HSE06+D3 run on Sb2Se2Te [R3m, #160], strained +2.4% in shear between [11-20] and [0001] finished: theoretical band gap = 0.65 eV
SCAN0 run on strontium hafnium selenide [Amm2, #38] finished: theoretical band gap = 1.86 eV
HSE06 run on Na2MgCdF6 [R3] finished: theoretical band gap = 6.46 eV
HSE12s run on CaZn [Pm-3m, #221] finished: theoretical band gap = 0.00 eV
WC run on RuH3 [Pm-3m, #221] finished: theoretical band gap = 0.00 eV
BEEF-vdW run on Sr2CdSeO6 [Fm-3m, #225], fixed Ba2CdSeO6 cell finished: theoretical band gap = 0.00 eV
DD-RSH-CAM run on C14H10P2 [P21/c, #14] finished: theoretical band gap = 4.07 eV
evGW@r2SCAN run on mercury(I) iodide [I4/mmm, #139] finished: theoretical band gap = 3.32 eV [lab value: band gap = 2.37 eV (at 300 K, by optical absorption, on a single crystal)]
HSE06 run on Ba2FePbO6 [Fm-3m, #225], P = 9 GPa (remark: not the ground state) finished: theoretical band gap = 0.00 eV
HSE06 run on strontium hydride [P63/mmc, #194] finished: theoretical band gap = 2.15 eV
HSE06 run on Au2ZnSiSe4 [Pmn21], -2% uniaxial strain along [001] finished: theoretical band gap = 1.78 eV
SCAN run on MgPb4Se4Te [I4mm, #107] finished: theoretical band gap = 0.62 eV